Calculations on TiSiO4 (space group No. 3) with rigid-ion Morse (force field) yield a GH of 23.51 GPa, a Young's modulus (Voigt–Reuss–Hill average) of 49.43 GPa, a Poisson's ratio (Hill) of 0.051, a polycrystalline P-wave velocity of 4.465 km s⁻¹, a transverse elastic wave velocity in the polycrystal of 3.071 km s⁻¹ and a Debye temperature from elastic constants of 398.9 K.

With GW (G0W0@PBE), we obtain for MoWS4 (space group No. 187) (+2% biaxial strain in the (0001) plane, other dimensions held) a calculated energy band gap of 1.1 eV. Experiment gives unstrained MoWS4 (alloy, P63/mmc) a band gap of 1.4 eV (photoluminescence at ambient conditions).

With PET-OMat-S (machine-learned potential), we obtain for Y2Ga3N5 (space group No. 139) a wavenumber of the lowest-lying optical phonon at the Brillouin zone centre (negative if imaginary) of -300.6 cm^-1.

Calculations on CdCoF4 (space group No. 65) with PBEsol yield a wavenumber of the lowest-lying optical phonon at the Brillouin zone centre (negative if imaginary) of 35.25 cm^-1.